Compound & Symmetry & Case & expt. & Theory & Remark & Result \\
\hline
CoPt$_4$CuAl$_2$ & Amm2 & - & - & PBEsol & - & ΔH$_f$ -0.64 eV atom⁻¹ \\
Rb$_3$YF$_6$ & P2$_1$/c & - & Rb3YF6 (I4/mmm): volume 20.16 Å³/atom (diffraction) & r²SCAN & - & cell volume per atom 20.8 Å³/atom \\
RhSbTe & P2$_1$3 & - & - & r²SCAN & - & ΔH$_f$ -0.56 eV atom⁻¹ \\
Si: the Si(001) surface with 2 Ge, 1 Si and 2 H added, structure c84166 & - & - & - & our DFT code (PBEsol) & - & energy referenced to the starting point -0.98 eV \\
TlYSe$_2$ & R-3m & - & - & HSE06 & - & calculated E$_g$ (direct) 2.58 eV \\
Li$_2$SiF$_6$ (lithium hexafluorosilicate) & P4$_2$/mnm & - & - & r²SCAN & - & net magnetic moment μ 0.00 μB per atom \\
boron-doped diamond (C) with [B] = 10^19.5 cm⁻³ grown at 1700 °C & - & - & - & VASP (PBEsol with hybrid band edges) & in holes, at the solubility limit & common logarithm of the doping limit per cubic centimetre 17.76 \\
Mg2AlO2(PO4) & C2/m & - & - & GW (G0W0 from r2SCAN) & - & calculated E$_{gap}$ 7.95 eV \\
Mo$_3$Ge$_4$Si$_2$ & I4/mmm & - & - & r²SCAN & - & atomisation energy per atom 4.85 eV atom⁻¹; density of states at the Fermi level 0.079 per eV per atom \\
H in Al containing 1000 ppm Y at 150 °C & - & - & - & PBE with harmonic solubility and trapping & - & log10 of the effective Sieverts' constant in mol m⁻³ Pa^−0.5 -8.20 \\
PbCdF$_6$ & R-3 & - & - & r²SCAN & - & crystal density 5.77 g/cm^3; formation energy ΔE$_{cp}$ relative to the most competing phases -21 meV atom⁻¹; atomisation energy per atom 3.39 eV atom⁻¹ \\
KBaCaPt & P3m1 & - & - & r²SCAN & - & net magnetic moment μ 0.00 μB per atom \\
W2NiB2 & Immm & (121) surface, no spin & - & r²SCAN & - & specific surface energy 3.32 J/m^2 \\
Cs$_2$TeS$_3$ & Pnma & - & - & r2SCAN+rVV10 & - & cell volume per atom 40.8 Å³/atom \\
HoNiSb$_2$ & P4/nmm & - & - & r²SCAN & - & crystal density 8.84 g/cm^3; formation energy ΔE$_{cp}$ relative to the most competing phases 71 meV atom⁻¹; density of states at the Fermi level 0.56 per eV per atom \\
HfZr$_2$ & Cmcm & - & - & r²SCAN & - & ΔH$_f$ 0.01 eV atom⁻¹ \\
ZnAl2Te4 & I-42m & (001) surface & - & r2SCAN+rVV10 & - & ionization potential (semilocal DFT) 5.18 eV; semilocal EA 3.46 eV \\
wurtzite cobalt(II) oxide & P6$_3$mc & - & CoO (Fm-3m): formation enthalpy -238.4 kJ/mol & r2SCAN+U & - & ΔH$_f$ -1.23 eV atom⁻¹ \\
Mg$_{15}$Os$_6$Sb$_2$H$_{36}$ & P-3m1 & - & - & r²SCAN & - & cell volume per atom 9.7 Å³/atom \\
CuI with Zn impurities at 10^15 cm⁻³, grown at 250 °C under conditions corresponding to 1 on a scale from anion-poor (0) to anion-rich (1) & - & - & - & HSE (33% exact exchange) defect energies in mass action & - & log₁₀(p/cm⁻³) 20.69 \\
La$_2$Ru$_2$Ag & I4/mmm & - & - & PBE & - & crystal density 7.85 g/cm^3; formation energy ΔE$_{cp}$ relative to the most competing phases 291 meV atom⁻¹; atomisation energy per atom 4.82 eV atom⁻¹; density of states at the Fermi level 1.11 per eV per atom \\
PrAgAl$_3$ & I4mm & - & - & r²SCAN & 4f moments left out & net magnetic moment μ 0.00 μB per atom \\
1.42 µm of AlGaAsP, doped to 1e15 cm⁻³ & - & - & - & PBEsol & - & formation energy with respect to the binary compounds 24.0 meV atom⁻¹ \\
Na5IO6 & C2/m & - & - & QSGW & - & calculated E$_{gap}$ 6.83 eV \\
NV⁻ in 3C-SiC with cap Sn and side C at (+2, +2, −2)% strain & - & - & - & our DFT code (PBE, 216 sites) & - & axial zero-field splitting 649.4 MHz; ZFS parameter E 266 MHz; ¹³C isotropic hyperfine constant a at the C1 site 49.0 MHz \\
AcPdPbBi & P4/nmm & - & - & r²SCAN & - & crystal density 10.61 g/cm^3; formation energy ΔE$_{cp}$ relative to the most competing phases 136 meV atom⁻¹; atomisation energy per atom 3.84 eV atom⁻¹; density of states at the Fermi level 0.60 per eV per atom \\
RuSi$_{37}$ & R3 & - & - & r²SCAN & - & ΔH$_f$ 0.03 eV atom⁻¹ \\
ZnSe with 3% ZnS, doped with 10^17.33 cm⁻³ Li, grown at 1000 °C with anion share 1 & - & - & - & VASP (PBEsol) & - & log₁₀(p/cm⁻³) 18.25; log10 of the compensating charge density in cm⁻³ 15.84; supersaturation Δμ -1.19 eV \\
CrB-type yttrium monosilicide & - & He interstitial & - & r²SCAN & - & interstitial helium binding energy -1.78 eV; effective volume of one added helium atom 4.2 Å³; total magnetic moment of the cell with one extra He atom relative to the pristine cell 0.00 μ_B \\
HfBrCl & R3m & - & - & HSE06+D3 & - & net magnetic moment μ 0.00 μB per atom \\
SnSe, doped with 10^18.35 cm⁻³ Na, grown at 300 °C with anion share 0.98 & - & - & - & HSE (33% exact exchange) & - & acceptor ionization energy E$_A$ 0.00300 eV \\
Au$_2$ZrBr$_6$ & C2/m & (001)-oriented surface & - & band alignment in G0W0 (on r2SCAN's bands) & - & ionization energy (G0W0) 7.12 eV; E$_{vac}$ − E$_{CBM}$ (G0W0, most stable face) 4.43 eV \\